DFT results

cubic CsPbF3 (space group Pm-3m), +1.5% biaxial strain in the (001) plane / GW (G0W0 from PBE) / computed minimum direct band gap 4.742 eV
PbMgSSe (space group P6̄m2, #187) / HSE06 hybrid DFT / computed minimum direct band gap 2.305 eV
zinc selenide / r2SCAN meta-GGA / computed minimum direct band gap 1.866 eV [experiment: band gap = 2.6 eV (cubic)]
CaCNAs (space group R3m) / vdW-DF-cx / computed minimum direct band gap 1.529 eV
KMgP (space group P4/nmm, #129) / DFT (PBEsol) / computed minimum direct band gap 1.809 eV
YTaSe₄ (space group Cmc2₁, #36), pressure: 1.5 GPa / r2SCAN meta-GGA (remark: doubtful: it relaxed to a cell whose proportions differ from the given one's by over 8%) / computed minimum direct band gap 0.793 eV
B4N3P (space group Cm), +1.5% biaxial strain in the (001) plane / HSE06@PBE / computed minimum direct band gap 3.090 eV
zinc oxide / DFT (PBE) / computed minimum direct band gap 0.718 eV [experiment: band gap = 3.2 eV (bulk)]
MgZn₂O₃ (space group Imm2, #44), +1.6% biaxial strain in (001), no Poisson relaxation / PBE+U / computed minimum direct band gap 1.918 eV [experiment: MgZn2O3 (alloy, P63mc): band gap = 3.99 eV (film, optical transmission)]
ScAlN₂ (space group P6̄m2, #187) / r2SCAN meta-GGA / computed minimum direct band gap 2.310 eV
ZnCl2, sheet, -1% biaxial strain in its plane / DFT (PBE) / computed minimum direct band gap 4.525 eV
Ga₃AlP₄ (space group Amm2, #38) / HSE06@PBE / computed minimum direct band gap 2.287 eV
3R-MoS2 (space group R3m), -2% biaxial strain in the (0001) plane / PBE+D2 / computed minimum direct band gap 2.016 eV
AlN (space group P-6m2) / DFT (PBEsol) (remark: doubtful: the gap is so narrow that the bands may be crossed or inverted) / computed minimum direct band gap 1.460 eV [experiment: AlN (F-43m): smallest direct gap = 5.93 eV (film, spectroscopic ellipsometry)]
BiMnS₃ (space group C2/m, #12) / rev-vdW-DF2 / computed minimum direct band gap 0.647 eV
AlNbAs2Br2, sheet, +0.8% biaxial strain in its plane / HSE06@PBE / computed minimum direct band gap 1.505 eV